## Ca₄GdO₁₀B₃ [Cm, monoclinic]
LDA results
volume: 12 A^3/atom
experiment: volume = 12.49 Å³/atom (diffraction)

## Sr2CaWO6 [P21/c]
B3LYP results
calculated lowest direct bandgap: 4.99 eV
experiment: band gap = 3.51 eV (double perovskite, powder, optical gap quoted from earlier work)

## Al₂Mg₃Si₃O₁₂ [Ia3̄d, cubic]
BLYP results
ω_max(Γ) with LO-TO splitting: 1007 1/cm

## Al₃Ni₂Ce [P6/mmm, hexagonal]
r2SCAN0 results
E_f: -0.6 eV/atom